[HSE06+D3(BJ)] Ga1 In1 S2 (R3m, rhombohedral), ε = +1% along [0001], all other strain components zero (remark: without LO-TO splitting): highest zone-center phonon = 350 cm-1
[r2SCAN] Co4 Cu1 Lu5 (P4/mmm, tetragonal): lowest optical phonon at the zone centre (negative if imaginary) = 41.33 cm⁻¹
[r²SCAN+D3(BJ)-ATM] Al5PAs3Sb (R3m): volume = 23.4 Å³/atom
[HSE06] CsICl2 (cesium dichloroiodate) (P63/mmc, hexagonal): formation energy = -1.23 eV/atom [experimental value: CsICl2 (R-3m): formation enthalpy = -511 kJ/mol (powder, reaction calorimetry with aqueous silver nitrate)]
[HSE06] Cu2ZnSiS4 (Pmn21): formation energy = -0.71 eV/atom
[HISS] MoAs (molybdenum monoarsenide) (P63/mmc, hexagonal): volume = 15.6 Å³/atom
[LDA] GeTe2 (P21/c): volume = 29.6 Å³/atom
[RS-DDH] O2 P1 (Im-3, cubic): calculated band gap = 6.38 eV
[SevenNet-0 (machine-learned potential)] scheelite-type yttrium vanadate (I41/a, tetragonal) (remark: without LO-TO splitting): highest zone-center phonon = 788 cm-1 [experimental value: highest zone-centre phonon = 829 cm⁻¹ (Raman)]
[PBEsol] Al1 As4 B3 (R3m, rhombohedral): elastic constant C33 = 268.0 GPa, elastic constant C44 = 56.44 GPa, Poisson's ratio (Hill average) = 0.232, Vickers hardness (empirical estimate) = 10.70 GPa, longitudinal speed of sound in a polycrystal = 6.542 km/s, transverse speed of sound in a polycrystal = 3.865 km/s
[PET-OMat-S (machine-learned potential)] Co3Si (Fm-3m) (remark: without LO-TO splitting): highest zone-center phonon = 307 cm-1
[BEEF-vdW] C1 N2 Ti1 W2 (Cm, monoclinic): density of states within about 0.2 eV of the Fermi level = 0.103 states/eV per atom
[PBEsol] Cu1 Sc4 Zr1 (P4/mmm, tetragonal): resistivity times mean free path, ρλ (in the basal plane) = 12.56 10⁻¹⁶ Ω m², resistivity times mean free path, ρλ (along c) = 18.28 10⁻¹⁶ Ω m², Poisson's ratio (Hill average) = 0.275, longitudinal speed of sound in a polycrystal = 5.187 km/s, transverse speed of sound in a polycrystal = 2.891 km/s, elastic Debye temperature = 346.7 K
[PBEsol] Ca2AlN4 (I4/mmm): lowest optical phonon at the zone centre (negative if imaginary) = -45.42 cm⁻¹
[PBEsol] Sc3Ag2Zn (P4/mmm): bulk modulus = 89 GPa
[r2SCAN] TiVB4 (P6/mmm): formation energy = -0.94 eV/atom
[SevenNet-l3i5 (machine-learned potential)] Ge3 Hf1 N8 Si2 (C2/m, monoclinic): bulk modulus = 214 GPa
[SevenNet-l3i5 (machine-learned potential)] Ni1 V5 (Cmmm, orthorhombic): lowest optical phonon at the zone centre (negative if imaginary) = -64.24 cm⁻¹
[PBE0] Cd1 N2 Si1 (I-42d, tetragonal): calculated band gap = 3.74 eV
[PBEsol] Pb4 S1 Se2 Te1 (P4mm, tetragonal) (remark: without LO-TO splitting): highest zone-center phonon = 190 cm-1
[LDA] hexagonal zirconium monophosphide (P63/mmc, hexagonal): calculated band gap = 0.00 eV
[HSE06] C1 Fe1 Y1 (P4/nmm, tetragonal): volume = 14.9 Å³/atom
[r2SCAN] Ba2 Mg2 S3 Se1 (Pmm2, orthorhombic): volume = 26.3 Å³/atom
[HSE06] Pd3 Ta1 (Pmmn, orthorhombic): formation energy = -0.61 eV/atom [experimental value: Pd3 Ta1 (I4/mmm): formation enthalpy = -144.4 kJ/mol (direct synthesis calorimetry at 1473 K)]
[HSE06] In1 K2 S4 Sc1 (P-3m1, trigonal): formation energy = -1.49 eV/atom
[r²SCAN+D3(BJ)] Ag1 Al1 S4 Zn2 (I-42m, tetragonal): electron effective mass = 0.22 m_e
[PBEsol] Al8 N1 P7 (P-4m2, tetragonal): calculated band gap = 0.75 eV
[PBEsol+DMFT] S8 Ta1 V2 W1 (Pmm2, orthorhombic): largest lasting moment of a d shell in the paramagnet = 0.766 μB, largest instantaneous moment of a d shell = 1.908 μB, mass enhancement of the quasiparticles = 1.480
[r²SCAN+D3(BJ)] As1 F4 (P1, triclinic), pressurized to 4.5 GPa: volume = 11.7 Å³/atom
[SevenNet-0 (machine-learned potential)] Fe3 Ga1 Ni4 (P4/mmm, tetragonal): bulk modulus = 158 GPa
[PET-OMAD-S (machine-learned potential)] Ge2 Ta1 Zn1 (P4/mmm, tetragonal) (remark: without LO-TO splitting): highest zone-center phonon = 225 cm-1
[PBEsol] Be4 O3 Se1 (P-43m, cubic) (remark: doubtful): mean electronic relative permittivity = 4.240, long-wavelength refractive index (mean over directions) = 2.059